CsLaSTe (space group R3m), (11-20) surface, 8.9 Å film by hybrid DFT (HSE06) → calculated direct gap Eg,dir 2.735 eV
tetragonal Mg2Zn3S4Se (100) (space group I-4m2, no. 119), slab thickness = 7.8 Å by hybrid DFT (HSE06) → calculated direct gap Eg,dir 3.440 eV
trigonal SrMg2As2 (11-20) (space group P-3m1, no. 164), slab thickness = 4.4 Å by HISS → calculated direct gap Eg,dir 2.243 eV
tetragonal Fr5AuBr4 (space group I4/mmm, no. 139) by DFT (r2SCAN) → calculated direct gap Eg,dir 2.821 eV
monoclinic ThSe2Cl2 (space group C2/m, no. 12), sheet, number of layers: 3 by HSE06+D3(BJ) → calculated direct gap Eg,dir 2.277 eV, directionally averaged hole effective mass (harmonic mean) 2.963 m_e
monoclinic Zn6S5Se (100) (space group C2, no. 5), slab thickness = 17.2 Å by HSE12 → calculated direct gap Eg,dir 3.572 eV
monoclinic Ca2BiF (001) (space group P2_1/c, no. 14), slab thickness = 13.8 Å by HISS → calculated direct gap Eg,dir 1.744 eV
monoclinic In2SSe2 (space group C2/m, no. 12), sheet, 1L nanosheet by HISS → calculated direct gap Eg,dir 2.796 eV, directionally averaged hole effective mass (harmonic mean) 0.347 m_e
BeHgZn2S4 (space group R3m), (11-20) surface, 9.4 Å film by vdW-DF2 → calculated direct gap Eg,dir 1.593 eV
monoclinic BaMoO4 (001) (space group P2_1/m, no. 11), slab thickness = 14.9 Å by DFT (PBEsol) → calculated direct gap Eg,dir 3.977 eV [expt.: BaMoO4 (I41/a): optical gap = 4.43 eV (at an unstated temperature, by optical absorption, on a single crystal)]
orthorhombic CsRbPdSe2 (010) (space group Imm2, no. 44), slab thickness = 15.2 Å by HSE12 → calculated direct gap Eg,dir 2.148 eV
monoclinic HfTeSe4 (space group P2/m, no. 10), sheet, number of layers: 4 by LAK → calculated direct gap Eg,dir 1.089 eV
monoclinic Cs2SrSn2S4 (space group C2/m, no. 12) by HLE16 → calculated direct gap Eg,dir 1.722 eV
monoclinic HfPt2Se3Te3 (space group Cm, no. 8), sheet, 1L nanosheet by r²SCAN+D3(BJ) → calculated direct gap Eg,dir 0.678 eV
orthorhombic SrMgSn (100) (space group Pnma, no. 62), slab thickness = 16.2 Å by hybrid DFT (HSE06) → calculated direct gap Eg,dir 0.175 eV
monoclinic Pb2HgS2I2 (010) (space group C2/m, no. 12), slab thickness = 11.1 Å by HISS → calculated direct gap Eg,dir 3.364 eV
orthorhombic BaMgH4 (110) (space group Cmcm, no. 63), slab thickness = 7.9 Å by hybrid DFT (HSE06) → calculated direct gap Eg,dir 3.164 eV
YO2 (space group C2/m), (010) surface, 7.4 Å film by DFT (PBEsol) → calculated direct gap Eg,dir 2.859 eV
HgZnS2 (space group Pmn21), (010) surface, 8.0 Å film by MS1 → calculated direct gap Eg,dir 1.699 eV
monoclinic C3N2H4I (space group C2/m, no. 12), sheet, number of layers: 2 by MS1 → calculated direct gap Eg,dir 2.957 eV
ilmenite-type ZnSnO3 (11-20) (space group R-3, no. 148), slab thickness = 8.0 Å by hybrid DFT (HSE06) → calculated direct gap Eg,dir 3.134 eV [expt.: bulk ZnSnO3 (R-3): band gap = 3.7 eV (powder, optical absorption)]
hexagonal NiO2 (space group P6_3mc, no. 186), sheet, number of layers: 3 by rVV10 → calculated direct gap Eg,dir 1.145 eV
tetragonal ordered Cd0.5Hg0.5Te (space group I-42d, no. 122) by hybrid DFT (HSE06) → calculated direct gap Eg,dir 0.690 eV
trigonal Sn2PtSe6 (space group P-31m, no. 162), sheet, number of layers: 4 by optB88-vdW → calculated direct gap Eg,dir 1.034 eV
rhombohedral YLuO3 (11-20) (space group R3c, no. 161), slab thickness = 8.5 Å by hybrid DFT (HSE06) → calculated direct gap Eg,dir 4.635 eV
tetragonal B2CS (110) (space group I-42d, no. 122), slab thickness = 10.2 Å by HSEsol → calculated direct gap Eg,dir 1.935 eV
orthorhombic LiCaBi (001) (space group Pnma, no. 62), slab thickness = 12.6 Å by hybrid DFT (HSE06) → calculated direct gap Eg,dir 0.950 eV
La2GeI2 (space group R-3m) by HSE06+D3 → calculated direct gap Eg,dir 0.818 eV, directionally averaged hole effective mass (harmonic mean) 0.727 m_e
triclinic CuNbO3 (010) (space group P-1, no. 2), slab thickness = 9.0 Å by HISS → calculated direct gap Eg,dir 2.977 eV [expt.: bulk CuNbO3 (C2/m): smallest direct gap = 2.09 eV (powder, diffuse reflectance)]
ScIn4N5 (space group I4/m) by hybrid DFT (HSE06) → calculated direct gap Eg,dir 2.254 eV
MgCdZn2O4 (space group I-4m2) by HSEsol → calculated direct gap Eg,dir 3.611 eV
monoclinic CdHg2Te3 (010) (space group Cc, no. 9), slab thickness = 13.8 Å by hybrid DFT (HSE06) → calculated direct gap Eg,dir 1.163 eV